Calculated properties

## ordered BeZn2Se0.5Te2.5 [Cm, No. 8], substitutional Li on the Zn site (Li_{Zn}) (site 4 of 4), 1 in 12
HSE06 results
calculated widest gap near the Fermi level: 2.137 eV
calculated gap between filled and empty levels: 0.000 eV

## Sn2ZnBeAs4 [I-4, No. 82], (100) surface plane, 11.4 Å film
PBEsol results
ionization energy: 4.92 eV

## InCuLa [P-62m, No. 189]
MACE-MPA-0 (machine-learned potential) results
volume: 23.8 Å³ per atom

## Ni2HfAs2 [P-3m1, No. 164], (11-20) surface plane, 5.9 Å film
r2SCAN+rVV10 results
surface energy: 1.62 J/m²

## BiTiSe2 [P-6m2, No. 187], (11-20) surface plane, 5.2 Å film
r2SCAN results
mean distance to the nearest neighbour: 2.586 Å
distance between the film's outermost nuclei: 3.768 Å
shortest distance between two atoms: 2.422 Å

## Ca5Y3S8 [R-3m], Pb substituting for Ca (site 1 of 3), 1 in 10
LDA results
remark: doubtful: it includes the strain energy of another functional's geometry
substitution energy: 4.23 eV

## MoTa, thin (001)-oriented layer, about 11 Å thick ({110} on the underlying cubic axes), with W for the outermost Ta
PBEsol results
density of states within about 0.2 eV of the Fermi level: 0.629 states/eV per atom

## AuMgBa [P-62m, No. 189], (10-10) surface plane, 7.0 Å film
r2SCAN results
work function: 2.26 eV

## monoclinic wolframite-type WCuO4
r2SCAN results
remark: not the ground state
volume: 10.9 Å³ per atom
measured: WCuO4 (P-1): volume = 11.02 Å³/atom (diffraction)

## LaMg2As2 [P-3m1, No. 164], (10-11) surface plane, 10.0 Å film
r2SCAN+SOC results
density of states within about 0.2 eV of the Fermi level: 0.438 states/eV per atom

## Ag2SiTe3 [Cc, No. 9]
r2SCAN results
electron effective mass: 0.10 electron masses

## Ir3Al4 [R-3m]
LDA results
remark: doubtful: it includes the strain energy of another functional's geometry
formation energy: -0.83 eV per atom

## Cd2Hg3STe4 [Cm], neutral Cd vacancy (next to 3 S and 1 Te), 30-atom cell, from the pure elements
r2SCAN+D3(BJ)-ATM results
remark: doubtful
formation energy: 2.69 eV

## SnGe3Si6 [Cm], neutral Si vacancy (site 6 of 6), 30-atom cell, from the pure elements
PBEsol results
remark: doubtful
formation energy: 2.45 eV

## ordered TaWSe3.5Te0.5 [Pm, No. 6], substitutional Fe on the Ta site (Fe_{Ta}) (next to 5 Se and 1 Te), 1 in 4
rVV10 results
density of states within about 0.4 eV of the Fermi level: 0.405 states/eV per atom
spin polarisation near the Fermi level: 11.27 %
largest spin moment on one atom: 0.705 μB

## Nb2CoSi2 [Immm]
HSE06 results
density of states within about 0.4 eV of the Fermi level: 0.444 states/eV per atom
shear modulus (Hill average): 144.6 GPa
Young's modulus (Hill average): 358.7 GPa
Poisson's ratio (Hill average): 0.240
longitudinal speed of sound in a polycrystal: 7.652 km/s
transverse speed of sound in a polycrystal: 4.477 km/s

## MAX-phase GaTa2C, substitutional As on the Ga site (As_{Ga}), 1 in 8
r2SCAN results
remark: doubtful
substitution energy: 0.57 eV

## In2Au2Ca, thin (100)-oriented layer, about 9 Å thick (on the ordered crystal's own axes), with Sn for the outermost In
HSE12 results
density of states within about 0.2 eV of the Fermi level: 0.442 states/eV per atom

## Ru3RhAl4 [Fmmm]
BEEF-vdW results
volume: 13.6 Å³ per atom

## CuNi4Pt5 [P4/mmm, No. 123], (110) surface plane, 3.8 Å film
HSE06 results
density of states within about 0.2 eV of the Fermi level: 0.409 states/eV per atom
spin polarisation near the Fermi level: -29.11 %
largest spin moment on one atom: 1.423 μB

## PdCo9B4P2 [Cmme, No. 67], middle pair
r2SCAN+rVV10 results
density of states within about 0.4 eV of the Fermi level: 0.586 states/eV per atom
spin polarisation near the Fermi level: -38.13 %
net spin moment of the cell: 20.24 μB
largest spin moment on one atom: 1.200 μB

## ordered Ba0.5Sr0.5AgAs0.5Sb0.5 [Imm2, No. 44]
r2SCAN results
formation energy: -0.90 eV per atom

## Al3Pd2Ba [P6/mmm, No. 191], substitutional Ni on the Pd site (Ni_{Pd}), 1 in 12
r2SCAN results
density of states within about 0.4 eV of the Fermi level: 0.609 states/eV per atom

## Ni5Fe2Cr [I4/mmm, No. 139], neutral antisite Fe on the Ni sublattice (Fe_{Ni}) (next to 4 Fe and 8 Ni), 32-atom cell
PBEsol results
remark: doubtful
density of states within about 0.4 eV of the Fermi level: 0.988 states/eV per atom
spin polarisation near the Fermi level: -50.40 %
net spin moment of the cell: 22.4 μB
largest spin moment on one atom: 2.649 μB

## AgTaSe2S [Cmc21]
r2SCAN results
density: 7.748 g/cm³
mean distance to the nearest neighbour: 2.552 Å
lattice constant a: 3.487 Å
lattice constant b: 14.71 Å
lattice constant c: 8.000 Å
mean distance from S to its 4 nearest neighbours: 2.660 Å

## AlScBa3O6 [Cmcm, No. 63]
r2SCAN results
electron effective mass: 1.02 electron masses

## GaMgNO [Pca2_1, No. 29], (100) surface plane, 11.2 Å film
PBEsol results
calculated smallest direct gap: 1.757 eV

## Tl3AsS3 [R3m, No. 160], under +1.6% of biaxial strain in the (0001) plane
PBEsol results
lattice constant a: 9.598 Å
lattice constant c: 6.848 Å
measured: unstrained Tl3AsS3 (R3m): a = 9.57, c = 6.991 Å (diffraction)

## TiNbSi2As2 [P4mm], neutral Si vacancy, 24-atom cell, from the pure elements
HSE06 results
remark: doubtful: it includes the strain energy of another functional's geometry
formation energy: 2.34 eV

## NaTePO5 [P-1, No. 2], substitutional N on the O site (N_{O}) (site 5 of 5), 1 in 20
HSE06 results
substitution energy: 4.83 eV

## AuPd, thin (100)-oriented layer, about 9 Å thick ({0001} on the underlying hexagonal axes), with Hg for the outermost Au
PBEsol results
remark: doubtful: the cells may differ in a second way, such as a distortion that only some of them made, so their differences needn't come from the stated change
work function: 4.83 eV

## Zn3ScMg [P2_1/m, No. 11], neutral Sc self-interstitial (Sc_{i}), 40-atom cell
r2SCAN results
largest shift of a host atom: 1.289 Å